compound, space group, system, method, remark, result, lab value
CdSnS3, "R3m, No. 160", uniaxially strained by -3% along [1-100], PBE+D3(BJ), doubtful, longest distance from S to its first shell of neighbours 3.134 Å, -
PbSi5, "P3m1, No. 156", uniaxially strained by -2.4% along [0001], PBEsol, -, volume 22 Å³ per atom, -
Co3NiSi8, "Cmmm, No. 65", "biaxial ε∥ = -4.5%, (001) plane", MACE-MPA-0 (machine-learned potential), -, volume 12 Å³ per atom, -
SnGe2Si3N8, "C2, No. 5", "biaxial ε∥ = +1%, (001) plane", PBEsol, -, lattice constant a 9.575 Å; lattice constant b 6.868 Å; lattice constant c 6.661 Å; density 4.895 g/cm³; mean distance to the nearest neighbour 1.779 Å; shortest distance from Sn to its first shell of neighbours 1.991 Å, -
WNb2C3, "P-3m1, No. 164", "biaxial ε∥ = -1%, (0001) plane", PBE, -, "density of states within about 0.2 eV of the Fermi level 0.414 states/eV per atom; energy relative to the unstrained cell 4.198 meV/atom; mean in-plane stress, positive in tension -5.834 GPa", -
Pb2HgI6, "P3m1, No. 156", -, LDA, -, hole mass (harmonic mean over directions) 0.693 m_e, -
Zn2STe, "P3m1, No. 156", -, PBEsol, -, volume 23 Å³ per atom, -
VMoN2, "P4/mmm, No. 123", -, PBEsol, -, magnetic moment 0.0 μB per atom, -
trinickel tellurate, "R3, No. 146", -, PBE, -, volume 11 Å³ per atom, "volume 10.37 Å³/atom (292 K, diffraction)"
Cu2AlSb, "Pmn21, No. 31", "+3% strain along [001], no Poisson relaxation", PBE, -, mean distance to the nearest neighbour 2.584 Å; shortest distance from Al to its first shell of neighbours 2.527 Å; longest distance from Al to its first shell of neighbours 2.685 Å, -
zinc germanium dinitride, "R3m, No. 160", "biaxial ε∥ = +0.8%, (0001) plane", PET-MAD-S 1.6 (machine-learned potential), -, lowest optical phonon at the zone centre (negative if imaginary) 133.0 cm⁻¹, -
M'-yttrium orthotantalate, "P2/c, No. 13", -, PBE, doubtful: it includes the strain energy of another functional's geometry, formation energy -3.3 eV per atom, "formation enthalpy -2067 kJ/mol (M' monoclinic, powder, 298 K, oxide melt solution calorimetry with literature oxide enthalpies)"
titanium orthosilicate, "C2, No. 5", "biaxial ε∥ = +1.5%, (001) plane", MACE-MPA-0 (machine-learned potential), -, volume 20 Å³ per atom, -
Au7Ag3Sn2Bi3, "P3m1, No. 156", pressure: 3 GPa, PET-OMat-S (machine-learned potential), -, volume 23 Å³ per atom, -
RuIn3, "P42/mnm, No. 136", "under biaxial strain of +3.6% in the (001) plane, other dimensions fixed", MACE-MPA-0 (machine-learned potential), -, "energy relative to the unstrained cell 35.70 meV/atom; mean in-plane stress, positive in tension 6.431 GPa", -
InGaN2, "Pmc21, No. 26", "-1.5% strain along [001], no Poisson relaxation", PBE, -, mean distance to the nearest neighbour 2.012 Å; shortest distance from In to its first shell of neighbours 2.141 Å; longest distance from In to its first shell of neighbours 2.176 Å, -
GdRu2, "Fd-3m, No. 227", -, LDA, -, magnetic moment 2.3 μB per atom, "GdRu2 (C14, P63/mmc): saturation moment per atom 2.12 μB"
Ge2Sb4SeTe7, "Cm, No. 8", uniaxially strained by -1.6% along [010], r2SCAN+rVV10, -, longest distance from Te to its first shell of neighbours 3.329 Å; mean transverse strain 0.552 %, -
platinum(IV) sulfide, -, nanosheet, PBEsol, -, lattice constant a 3.534 Å; mean distance to the nearest neighbour 2.378 Å; height between the outermost atoms 2.442 Å, -
K2TaNbO6, "P4/mmm, No. 123", -, PBE, -, lowest optical phonon at the zone centre (negative if imaginary) -219.3 cm⁻¹; mean electronic relative permittivity 5.999; long-wavelength refractive index (mean over directions) 2.449, "KTa0.5Nb0.5O3 (alloy): refractive index 2.275 (film, at 488 nm)"
AgCuPdSn, "F-43m, No. 216", -, PBE, -, density 9.816 g/cm³; mean distance to the nearest neighbour 2.793 Å; lattice constant a 6.450 Å; mean distance from the Pd site to its 8 nearest neighbours 2.793 Å, -
CoCu, "P-6m2, No. 187", -, MEAM (force field), -, bulk modulus 197 GPa, -
SnGeC6, P-42m, -, PBE, -, transverse speed of sound in a polycrystal 5.396 km/s; elastic Debye temperature 834.9 K, -
Pb2InSbO6, "P4/mmm, No. 123", -, PET-MAD-S 1.6 (machine-learned potential), -, lowest optical phonon at the zone centre (negative if imaginary) -122.6 cm⁻¹, -
SnGe3Se4, -, "nanosheet, -1.6% equibiaxial in-plane strain", PBE, -, mean distance to the nearest neighbour 2.584 Å; height between the outermost atoms 2.817 Å; shortest distance from Se to its first shell of neighbours 2.534 Å; longest distance from Se to its first shell of neighbours 3.012 Å, -
HfZrS4, "Cmmm, No. 65", pressure: 4 GPa, HSE06@PBE, -, calculated smallest direct gap 1.127 eV, -
Ba2BiTaO6, R-3, -, LDA, doubtful, hole mass (harmonic mean over directions) 0.413 m_e, -
InAlO3, "R-3c, No. 167", -, PBE+D3, -, electron effective mass 0.27 electron masses, -
CuAlTi2O6, "R3, No. 146", -, r2SCAN, -, volume 10 Å³ per atom, -
Li2TaNbO6, "R-3, No. 148", uniaxially strained by -1% along [11-20], MACE-MPA-0 (machine-learned potential), -, volume 11 Å³ per atom, -
Sr2GaTaO6, P4/mcc, -, PBEsol, -, calculated band gap 3.3 eV, -
zinc-blende SiGe, F-43m, -, PBE+D2, doubtful: it includes the strain energy of another functional's geometry, energy relative to the Cm structure 5.56 meV/atom, -